Simulation summary

In₃GaAs₄ (112̄0) in R3m, 6.5 Å thick | PBE | ionization potential (IP) 4.94 eV
Ta₃Ge₄Si₂ in C222 | SevenNet-l3i5 (machine-learned potential) | incompressibility 156 GPa
AlGa₃N₃P in P3m1, Hg substituting for Ga (HgGa) (site 3 of 3), 1 in every 12 substituted | PBEsol | lattice parameter a 3.318 Å | lattice constant c 11.26 Å | average nearest-neighbor distance at the 3-coordinate dopant site 2.250 Å | per-atom volume change ΔV/V_0 1.721 %
gamma-GaSe in R3m, two-dimensional structure, number of layers: 1 | HSE06+D4 | calculated minimum direct band gap 3.045 eV [measured: GaSe (R3m): band gap 2.3 eV (film, doped, 3 layers, 77 K, Scanning tunnelling spectroscopy)]
CuNi, (112̄0) slab, approx. thickness: 7 Å, orientation: {110} (parent cubic basis), substitution: Ag for outermost Cu | r2SCAN | average DOS within approximately ±0.2 eV of the Fermi level 0.764 states/eV per atom | spin polarization around the Fermi energy -60.13 % | largest atomic spin magnetic moment 0.649 μ_B
Al₂CuNi (110) in P4/mmm, 8.2 Å thick | PBEsol | average DOS within approximately ±0.2 eV of the Fermi level 0.366 states/eV per atom
PbSiC₂ (112̄0) in P3m1, 3.4 Å thick | PBE+D3(BJ) (remark: doubtful: it includes the strain energy of another functional's geometry) | surface formation energy 1.10 J/m2
TaW in P2/m, (010) surface, 6.8 Å film | rev-vdW-DF2 | average DOS within approximately ±0.2 eV of the Fermi level 0.939 states/eV per atom
Li₃PSe₄ in I4̄2m | PET-OMAD-S+D3(BJ) (machine-learned potential) | Voigt–Reuss–Hill shear modulus 6.93 GPa | polycrystalline Young's modulus (Hill) 19.45 GPa | c11 41.04 GPa | c12 30.89 GPa | c13 31.46 GPa | c33 33.73 GPa
α-PbO2-type GeO₂ (001), 4.8 Å thick | PBE0@PBE | calculated bandgap 5.49 eV [measured: bulk GeO2 (rutile, P42/mnm): band gap 4.68 eV (10 K, optical absorption)]
rhombohedral Bi (0001) in R3̄m, 15.5 Å thick | LDA (remark: doubtful: it includes the strain energy of another functional's geometry) | surface formation energy 0.33 J/m2 [measured: Bi (phase not stated): mean surface energy 0.5 J/m² (513 K)]
Zn₆S₂SeTe₃ in P3m1 | r2SCAN | formation energy from the elements -0.68 eV/atom
α-GeSe | rev-vdW-DF2 | electron effective mass 0.22 mₑ
rock-salt ZrN | WC | average DOS within approximately ±0.2 eV of the Fermi level 0.317 states/eV per atom | average band velocity magnitude at E_F 10.69 10⁵ m/s
NbO2 in I41/a, neutral O vacancy (site 1 of 2), 24-atom cell | PBEsol | mean outward displacement of first-shell atoms from the defect site -0.048 Å | largest atomic shift in the host crystal 0.244 Å
In2PSb in R3m | MACE-MPA-0 (machine-learned potential) | cell volume per atom 31.2 Å3/atom